Calculated properties

Compound & Symmetry & Case & Functional & Remark & Result & experiment \\
\hline
ZnSnCl$_6$ & R$\bar{3}$ & ε$_{biax}$ = -1.5% in the (0001) plane & DFT-HSE06 & - & calculated smallest direct gap 3.253 eV; energy relative to the unstrained cell 2.121 meV/atom; mean in-plane stress, positive in tension -0.758 GPa & - \\
LaAl4ScO9 & Cm & - & DFT-HSE06 & - & calculated smallest direct gap 3.544 eV & - \\
β-Al$_2$TiO$_5$ & - & - & TASK & - & calculated smallest direct gap 4.078 eV & - \\
Sr$_3$Ta$_2$O$_8$ & R$\bar{3}$m & +2% axial strain along [1$\bar{1}$00] at fixed cross-section & revTPSS & - & calculated smallest direct gap 4.237 eV & - \\
C$_4$H$_5$N$_3$O$_2$ & P1 & 2 GPa & HSE06+D3 & - & calculated smallest direct gap 3.072 eV; hole mass (harmonic mean over directions) 1.266 m_e & - \\
C$_{16}$H$_8$N$_2$ & P$\bar{1}$ & 3 GPa & HSE06+D3 & - & calculated smallest direct gap 1.953 eV; hole mass (harmonic mean over directions) 1.928 m_e & - \\
In2O3 & Cmc21 & - & DFT-r2SCAN & - & calculated smallest direct gap 1.675 eV & In2O3 (cubic, Ia-3): band gap = 2.8 eV (direct) \\
Ag$_2$Al$_2$SeS$_3$ & C2/m & fixed In$_2$Al$_2$SeS$_3$ cell & DFT-PBEsol & - & calculated smallest direct gap 2.069 eV & - \\
Ca$_2$NiN$_2$ & C2/m & -0.5% axial strain in the [010] direction & HISS & doubtful & calculated smallest direct gap 0.880 eV & - \\
Ca$_2$PbCl$_6$ & P$\bar{3}$1m & - & r²SCAN+D3(BJ) & - & calculated smallest direct gap 4.452 eV & - \\
Rb$_3$SF & Pm$\bar{3}$m & - & GW (G0W0 from r²SCAN) & - & calculated smallest direct gap 4.072 eV; median energy of the optical transitions 8.422 eV & - \\
SnInBiTe4 & - & sheet, +3% uniaxial strain along a shortest lattice vector & HSEsol & - & calculated smallest direct gap 1.327 eV; energy relative to the unstrained cell -2.197 meV/atom; uniaxial stress, positive in tension 0.909 N/m & - \\
Ge$_3$O$_4$ & Pbam & - & r²SCANh & - & calculated smallest direct gap 2.470 eV & - \\
La$_2$O$_3$ & Pnma & ε$_{biax}$ = +1% in the (100) plane & DFT-r2SCAN & - & calculated smallest direct gap 3.172 eV & La2O3 (C-form, Ia-3): optical gap = 5.6 eV (film, onset of strong absorption, UV absorption edge) \\
C$_{18}$H$_8$N$_4$O$_2$ & C2/m & 1 GPa & DD-r²SCANH & - & calculated smallest direct gap 3.739 eV & - \\
γ-GaSe & - & +1.6% axial strain in the [1$\bar{1}$00] direction & rev-vdW-DF2 & - & calculated smallest direct gap 0.506 eV & unstrained GaSe (R3m): band gap = 2.0 eV \\